KVO2(IO3)2·H2O (P212121): calculated and measured properties

Volume
- calculated, DFT-r2SCAN: 14.11 Å³/atom
- experiment: 14.29 Å³/atom (293 K, diffraction)